As measured, ZrSe2 (P-3m1) has a smallest direct gap of 1.61 eV.
Task: estimate the hybrid DFT (HSE06) result for 1T-ZrSe2 (space group P-3m1).
Answer: theoretical smallest direct band-gap energy Eg,dir 1.86 eV

Q: What does hybrid DFT (HSE06) give for SiSeS (space group P2₁/c)?
A: The theoretical smallest direct band-gap energy Eg,dir is 3.72 eV and the theoretical Eg^SOC is 3.69 eV.

Task: estimate the hybrid DFT (HSE06) result for the rubidium lithium gallium fluoride Rb₂LiGaF₆ (space group R-3m).
Answer: theoretical smallest direct band-gap energy Eg,dir 9.02 eV

Task: estimate the hybrid DFT (HSE06) result for Hg₂SiO₄ (space group Pnma).
Answer: theoretical smallest direct band-gap energy Eg,dir 1.82 eV

Q: What does hybrid DFT (HSE06) give for Sr3AsP2 (space group P-62m)?
A: The theoretical smallest direct band-gap energy Eg,dir is 1.77 eV, the theoretical Eg^SOC is 1.01 eV, the D_calc is 3.78 g/cc and the E_compound − E_competing phases is 10 meV/atom.

Q: What does hybrid DFT (HSE06) give for Sc6ReO12 (space group R-3)?
A: The theoretical smallest direct band-gap energy Eg,dir is 1.59 eV and the theoretical Eg^SOC is 1.57 eV.

Task: estimate the hybrid DFT (HSE06) result for the silver palladium fluoride AgPd₂F₅ (space group C2/m).
Answer: theoretical smallest direct band-gap energy Eg,dir 2.36 eV

Task: estimate the hybrid DFT (HSE06) result for the magnesium zinc tin oxide MgZnSnO₄ (space group Imma).
Answer: theoretical smallest direct band-gap energy Eg,dir 3.93 eV and theoretical Eg^SOC 3.94 eV

Task: estimate the hybrid DFT (HSE06) result for the niobium selenide Nb₂Se₉ (space group P-1).
Answer: theoretical smallest direct band-gap energy Eg,dir 1.52 eV

Task: estimate the r²SCANh result for AgCuHgSnTe₄ (space group I-4).
Answer: theoretical smallest direct band-gap energy Eg,dir 0.31 eV, D_calc 6.52 g/cc and E_compound − E_competing phases -1 meV/atom

Q: What does r²SCAN+rVV10 give for Ag₂CdSiTe₄ (space group I-42m)?
A: The theoretical smallest direct band-gap energy Eg,dir is 0.64 eV.

Q: What does hybrid DFT (HSE06) give for NaY(SO4)2 (space group C2/m)?
A: The theoretical smallest direct band-gap energy Eg,dir is 7.10 eV.

As measured, Cu2ZnSn(S0.25Se0.75)4 (alloy, kesterite, I-4) has an optical gap of 1.1 eV (film, solar cell absorber, S/(S+Se) ratio by EDS, external quantum efficiency).
Task: estimate the hybrid DFT (HSE06) result for Cu2ZnSnSe3S (space group P1).
Answer: theoretical smallest direct band-gap energy Eg,dir 0.91 eV

Q: What does hybrid DFT (HSE06) give for the erbium copper antimonide Er₃Cu₃Sb₄ (space group I-43d) (remark: 4f levels left out)?
A: The theoretical smallest direct band-gap energy Eg,dir is 0.73 eV.

Task: estimate the hybrid DFT (HSE06) result for the scandium gallium oxide Sc₃GaO₆ (space group Ia-3).
Answer: theoretical smallest direct band-gap energy Eg,dir 4.43 eV, D_calc 4.39 g/cc and E_compound − E_competing phases 49 meV/atom

Q: What does hybrid DFT (HSE06) give for the scandium molybdenum oxide Sc₃MoO₆ (space group R-3)?
A: The theoretical smallest direct band-gap energy Eg,dir is 3.05 eV, the theoretical Eg^SOC is 3.00 eV, the D_calc is 4.55 g/cc and the E_compound − E_competing phases is 38 meV/atom.

Task: estimate the DFT (r2SCAN) result for olivine-type CaMgGeO₄.
Answer: theoretical smallest direct band-gap energy Eg,dir 4.47 eV

Q: What does hybrid DFT (HSE06) give for the cesium gadolinium magnesium telluride CsGdMgTe₃ (space group Cmcm)?
A: The theoretical smallest direct band-gap energy Eg,dir is 2.57 eV and the theoretical Eg^SOC is 2.10 eV.

When BaBiO3 (orthorhombic) is measured, the density is 7.88 g/cm³.
Task: estimate the hybrid DFT (HSE06) result for low-temperature monoclinic barium bismuthate (space group P2₁/c).
Answer: theoretical smallest direct band-gap energy Eg,dir 2.06 eV, theoretical Eg^SOC 0.81 eV, D_calc 7.97 g/cc and E_compound − E_competing phases -15 meV/atom

In the lab, Hg0.2Cd0.8Te (alloy, F-43m) shows a band gap of 1.05 eV (300 K, optical transmission).
Task: estimate the r²SCAN+rVV10 result for ordered Hg₀.₂Cd₀.₈Te (space group R3m).
Answer: theoretical smallest direct band-gap energy Eg,dir 0.62 eV

Task: estimate the hybrid DFT (HSE06) result for Cu₃POSe₃ (space group Cm).
Answer: theoretical smallest direct band-gap energy Eg,dir 1.51 eV and theoretical Eg^SOC 1.27 eV

Measurements on NH4Be2(BO3)F2 (R32) find an optical gap of 8.12 eV (UV absorption edge).
Q: What does hybrid DFT (HSE06) give for ABBF (space group R3)?
A: The theoretical smallest direct band-gap energy Eg,dir is 8.09 eV.

Q: What does hybrid DFT (HSE06) give for CuTe₇Se₈O₃₂ (space group P1)?
A: The theoretical smallest direct band-gap energy Eg,dir is 3.72 eV.

Task: estimate the hybrid DFT (HSE06) result for the indium protactinium oxide InPaO₄ (space group I4₁/amd).
Answer: theoretical smallest direct band-gap energy Eg,dir 3.98 eV